DFT results

Crystal & Symmetry & Theory & Average volume per atom [A^3/atom] & measured \\
\hline
VRhAs & Pnma, orthorhombic & DFT (r2SCAN) & 14.7 & - \\
Ni$_{4}$Cu$_{2}$Zn & C2/m, monoclinic & DFT (r2SCAN) & 11.0 & - \\
CeIr3B2 & P6/mmm & DFT (r2SCAN) & 13.6 & volume = 13.48 Å³/atom (diffraction) \\
LiTl$_{2}$NpCl$_{6}$ & P2$_{1}$/c, monoclinic & r2SCAN+U & 28.2 & - \\
K$_{3}$AgAu$_{2}$Cl$_{9}$ & P-3m1, trigonal & r2SCAN+rVV10 & 25.6 & - \\
Ti$_{8}$In$_{4}$CN$_{3}$ & P-3m1, trigonal & DFT (r2SCAN) & 14.5 & - \\
Cu5AuAl2 & Pbam & DFT (r2SCAN) & 12.9 & - \\
CrF5 & P21 & r2SCAN+U+rVV10 & 12.7 & - \\
SrAg$_{2}$Zn$_{3}$ & P6/mmm, hexagonal & DFT (r2SCAN) & 19.6 & - \\
HfNb$_{3}$Co$_{8}$ & P3m1, trigonal & DFT (r2SCAN) & 13.2 & - \\
CaAs & P6$_{3}$/mmc, hexagonal & r2SCAN+rVV10 & 25.8 & CaAs (P-62m): volume = 26.39 Å³/atom (diffraction) \\
Mg$_{2}$Ru$_{5}$AlB$_{2}$ & P4/mbm, tetragonal & DFT (r2SCAN) & 12.8 & - \\
ZnScInS$_{3}$ & Cmcm, orthorhombic & DFT (r2SCAN) & 22.3 & - \\
V$_{2}$W$_{2}$Cr & C2/m, monoclinic & DFT (r2SCAN) & 13.9 & - \\
CuAuO2 & I4122 & DFT (r2SCAN) & 12.8 & - \\
Al(OH)$_{2}$Br·2H$_{2}$O & C2/c, monoclinic & r2SCAN+rVV10 & 10.7 & volume = 10.96 Å³/atom (296 K, diffraction) \\
PtInGe & P4/nmm, tetragonal & DFT (r2SCAN) & 19.9 & - \\
La$_{6}$SiP$_{4}$ & Cmcm, orthorhombic & r2SCAN+rVV10 & 29.1 & - \\
Ba$_{2}$CaAsO$_{6}$ & Fm-3m, cubic & DFT (r2SCAN) & 14.0 & - \\
La$_{3}$Fe$_{2}$N$_{6}$ & I4/mmm, tetragonal & DFT (r2SCAN) & 13.4 & - \\
ZnSb$_{2}$H$_{4}$F$_{16}$ & P-1, triclinic & r2SCAN+rVV10 & 11.4 & - \\
Ba$_{2}$Pd & P6$_{3}$mc, hexagonal & r2SCAN+rVV10 & 44.9 & - \\
Tl$_{2}$NbO$_{3}$F & I4mm, tetragonal & r2SCAN+rVV10 & 16.6 & - \\
TiCuGe & Pnma, orthorhombic & DFT (r2SCAN) & 14.4 & - \\
Cr2PdPt6 & C2/m & DFT (r2SCAN) & 14.8 & - \\
In$_{3}$SeBr$_{7}$ & P3m1, trigonal & r2SCAN+rVV10 & 29.7 & - \\
BaMnPuO6 & P-31c & DFT (r2SCAN) & 15.5 & - \\
Co2Ni2Ir & C2/m & DFT (r2SCAN) & 11.5 & - \\
Sr$_{2}$Pd$_{4}$GaAs$_{3}$ & P-4m2, tetragonal & DFT (r2SCAN) & 19.8 & - \\
La$_{2}$PoO$_{2}$ & I4/mmm, tetragonal & DFT (r2SCAN) & 23.2 & - \\
KAuS & Cmcm, orthorhombic & r2SCAN+rVV10 & 26.3 & volume = 26.89 Å³/atom (diffraction) \\
La$_{6}$RhIn$_{3}$ & Pnnm, orthorhombic & DFT (r2SCAN) & 31.4 & - \\